{"formula": "Pt3S2", "sg": "Pnnm, #58", "xc": "r2SCAN+rVV10", "V/N [Å3/atom]": 16.6}
{"formula": "hexagonal Cr5Si3", "experimental value": "Cr5Si3 (I4/mcm): volume 12.18 Å³/atom (diffraction)", "xc": "DFT-r2SCAN", "V/N [Å3/atom]": 12.5}
{"formula": "LiFeAsO4", "sg": "Fdd2, #43", "xc": "r2SCAN+U", "V/N [Å3/atom]": 14.4}
{"formula": "LaVO3", "sg": "Pnma", "experimental value": "volume 12.08 Å³/atom (diffraction)", "xc": "DFT-HSE06", "V/N [Å3/atom]": 12.0}
{"formula": "Mg2TaO4", "sg": "P3m1, #156", "xc": "DFT-r2SCAN", "V/N [Å3/atom]": 11.3}
{"formula": "AgInZrTe4", "sg": "Pm, #6", "case": "NM calculation", "xc": "r2SCAN+rVV10", "V/N [Å3/atom]": 32.4}
{"formula": "MnNbP2O6", "sg": "P-6c2", "xc": "r2SCAN+U+rVV10", "V/N [Å3/atom]": 11.7}
{"formula": "GaNb3N6", "sg": "P2_1/m, #11", "xc": "DFT-r2SCAN", "V/N [Å3/atom]": 10.8}